Formula & Space group & Functional & Remark & Volume [Å³/atom] & measured \\
\hline
Rb2TlFeO4 & I-4 & MACE-MPA-0+D3(BJ) (machine-learned potential) & not the ground state & 18.9 & - \\
Y$_3$Pd$_4$Ga$_4$ intermetallic & Immm & DFT (PBEsol) & - & 18.5 & - \\
chalcopyrite AgAlS2 & I-42d & HSE06 hybrid DFT & - & 21.3 & volume = 20.80 Å³/atom (diffraction) \\
barium aluminum sulfide (BaAl$_2$S$_4$) & I422 & r2SCAN meta-GGA & - & 25.7 & - \\
zirconium nickel germanide (Zr$_4$NiGe) & I422 & DFT (PBEsol) & - & 18.6 & - \\
ruthenium nickel germanide (RuNi$_3$Ge$_2$) & Pmc2$_1$ & DFT (PBEsol) & - & 12.1 & - \\
copper oxide (Cu$_3$O) & P$\bar{3}$1m & BEEF-vdW & - & 11.5 & - \\
Cr12Ga2Sn & I4/m & HSE06 hybrid DFT & - & 12.0 & - \\
BaNiGa$_3$ intermetallic & I4mm & r2SCAN meta-GGA & - & 20.7 & - \\
InGaAl4P2As4 & C2/m & MACE-MPA-0 (machine-learned potential) & - & 18.6 & - \\
Cs$_2$GeBrCl$_4$I & I4mm & HSE06 hybrid DFT & - & 35.3 & - \\
barium strontium platinum germanide (BaSrPtGe) & R3m & SevenNet-l3i5 (machine-learned potential) & - & 37.0 & - \\
Cu$_2$SiSe$_3$ & Cmc2$_1$ & DFT (PBEsol) & - & 20.4 & - \\
W$_2$S$_3$Se & R3m & PET-MAD-S 1.6+D3(BJ) (machine-learned potential) & - & 18.5 & - \\
Y$_2$GeSb & Cmcm & DFT (PBEsol) & - & 25.4 & - \\
Rh$_6$Ni$_5$ intermetallic & P$\bar{1}$ & r2SCAN meta-GGA & doubtful & 12.5 & - \\
tantalum niobium vanadium germanide (Ta$_2$NbV$_3$Ge$_4$) & Amm2 & r2SCAN meta-GGA & - & 15.3 & - \\
hafnium zirconium titanium sulfide (HfZr$_2$TiS$_8$) & Pm & r²SCAN+D3(BJ) & - & 21.8 & - \\
SrIr2In2 & Fmmm & PET-OMAD-S (machine-learned potential) & - & 22.0 & - \\
Nb3AgHg & Fmm2 & BEEF-vdW & - & 19.0 & - \\
Ti$_4$Co$_{16}$CuNi$_3$ intermetallic & P$\bar{4}$3m & EAM (force field) & - & 12.5 & - \\
Mg3ZnCd6S2Te8 & P1 & r2SCAN meta-GGA & - & 31.7 & - \\
NdCo2B2 & I4/mmm & DFT (PBEsol) & - & 12.0 & NdCo2B2 (P-1): volume = 12.69 Å³/atom (300 K, diffraction) \\
VIrCoAl intermetallic & F$\bar{4}$3m & SevenNet-0 (machine-learned potential) & - & 13.2 & - \\